tetragonal Hf4N3 (I4/mmm, no. 139)
functional: r2SCAN
resistivity at 300 K: 45.2 μΩ cm

orthorhombic ScSbO4 (Cmmm, no. 65)
functional: PBEsol
hole mass (harmonic mean over directions): 1.632 m_e
shear modulus (Hill average): 91.99 GPa
Young's modulus (Hill average): 236.4 GPa
Poisson's ratio (Hill average): 0.285
longitudinal speed of sound in a polycrystal: 7.555 km/s

rhombohedral CaHfO3 (R3c, no. 161)
functional: MACE-MPA-0 (machine-learned potential)
formation energy: -3.55 eV per atom
experimental value: CaHfO3 (Pnma): formation enthalpy = -433 kcal/mol, or -3.755 eV/atom (298 K)

rhombohedral Ge4C (R3m, no. 160)
functional: MACE-MPA-0 (machine-learned potential)
bulk modulus: 85 GPa

tetragonal ScTa3Nb4 (P4/mmm, no. 123)
functional: PBEsol
formation energy: 0.08 eV per atom

Ta2Ti2CN3 (P3m1)
functional: r2SCAN
density of states within about 0.2 eV of the Fermi level: 0.352 states/eV per atom
spin polarisation near the Fermi level: 27.06 %
largest spin moment on one atom: 0.572 μB

trigonal ordered MoS1.5Te0.5 (P3m1, no. 156)
functional: rVV10
lowest optical phonon at the zone centre (negative if imaginary): 26.91 cm⁻¹

Ge6SiC (P3m1), +1.5% biaxial strain in the (0001) plane, other dimensions held
functional: GFN1-xTB (tight binding)
remark: without LO-TO splitting
highest zone-center phonon frequency: 530 cm⁻¹

monoclinic Hf2GeS4Se2 (Cm, no. 8)
functional: vdW-DF
calculated smallest direct gap: 0.534 eV

rhombohedral ordered Sc0.4Ga0.4Al0.2N (R3m, no. 160)
functional: HSE06
calculated band gap: 3.59 eV

spinel CdIn2O4 (Fd-3m, no. 227)
functional: MGGAC
calculated band gap: 1.86 eV

orthorhombic Mg2ZnO3 (Cmcm, no. 63)
functional: PBEsol
formation energy: -2.27 eV per atom

monoclinic InSbO4 (C2/m, no. 12)
functional: SCAN+rVV10
remark: doubtful: it includes the strain energy of another functional's geometry
formation energy: -1.64 eV per atom

Ta4AlGe (I422)
functional: PBEsol
volume: 16.6 Å³ per atom

tetragonal CoMn8 (I4/mmm, no. 139), lattice parameters set to CoNi8 values
functional: r2SCAN
remark: doubtful
net magnetic moment: 0.17 μB per atom

KYSeTe (R3m)
functional: r2SCAN
calculated smallest direct gap: 2.646 eV

rhombohedral ordered AlP0.25As0.25Sb0.5 (R3m, no. 160), applied [1-100]–[11-20] shear of +3.6%
functional: HSE06
remark: without LO-TO splitting
highest zone-center phonon frequency: 428 cm⁻¹

D022 TaPt3 (I4/mmm, no. 139)
functional: r2SCAN
density of states within about 0.2 eV of the Fermi level: 0.356 states/eV per atom
mean Fermi velocity: 5.641 10⁵ m/s

rhombohedral Hf2Ti3Ir (R-3m, no. 166)
functional: LDA
remark: doubtful: it includes the strain energy of another functional's geometry
formation energy: -0.42 eV per atom

orthorhombic Ba2Ti3MnAs4O2 (Fmmm, no. 69)
functional: PET-OMat-S (machine-learned potential)
elastic Debye temperature: 301.5 K

tetragonal IrPO4 (I41md, no. 109)
functional: MACE-MPA-0 (machine-learned potential)
highest zone-centre vibration of the computed cell: 862.3 cm⁻¹

trigonal Se, under biaxial strain of -1% in the (10-10) plane
functional: PBEsol+D3(BJ)
energy relative to the unstrained cell: 1.551 meV/atom
mean in-plane stress, positive in tension: -0.951 GPa

orthorhombic LaSbO4 (Cmmm, no. 65)
functional: LDA
transverse speed of sound in a polycrystal: 3.002 km/s
elastic Debye temperature: 412.8 K

zinc blende InSb, uniaxial strain ε = +1.2% along [110]
functional: SCAN
volume: 34.9 Å³ per atom
experimental value: unstrained InSb (F-43m): volume = 33.98 Å³/atom (diffraction)

monoclinic Tl2PbI4 (C2/m, no. 12)
functional: PBE0
calculated band gap: 3.29 eV

triclinic SnB2ZrS3O3 (P1, no. 1), lattice parameters set to PbB2ZrS3O3 values
functional: PBEsol
static dielectric constant: 17.0

zinc blende GaN
functional: PBEsol
shear modulus (Hill average): 106.4 GPa
Young's modulus (Hill average): 268.5 GPa
elastic constant C11: 270.3 GPa
elastic constant C12: 147.0 GPa
elastic constant C44: 153.3 GPa
Poisson's ratio (Hill average): 0.262
experimental value: C11 = 285 GPa (4.7 K, picosecond acoustics); GaN (F-43m): Young's modulus = 293 GPa (film, Berkovich nanoindentation), C12 = 149 GPa (film, 515 nm, 295 K, surface Brillouin scattering), C44 = 157.7 GPa (film, 515 nm, 295 K, surface Brillouin scattering); GaN (P63mc): Poisson's ratio = 0.18 (single crystal, 298 K); GaN (hexagonal, P63mc): shear modulus = 121 GPa (Voigt average of measured single-crystal stiffnesses)

monoclinic NbRh (P21/m, no. 11)
functional: r2SCAN
density: 10.28 g/cm³
mean distance to the nearest neighbour: 2.617 Å
lattice constant a: 2.822 Å
lattice constant b: 4.602 Å
lattice constant c: 4.902 Å
β of the conventional cell: 96.30 °

rhombohedral SrAg2Se2 (R-3m, no. 166)
functional: HSE06
volume: 24.5 Å³ per atom

monoclinic ordered Ga0.75Al0.25P0.25Sb0.75 (Cm, no. 8), under biaxial strain of +2% in the (010) plane
functional: B1WC
calculated smallest direct gap: 0.589 eV

cubic AuLi (P213, no. 198)
functional: HSE06
calculated band gap: 0.00 eV

orthorhombic TaRu (Pmmn, no. 59), lattice parameters set to MoRu values
functional: PBEsol
mean distance to the nearest neighbour: 2.583 Å
mean distance from the Ta site to its 12 nearest neighbours: 2.744 Å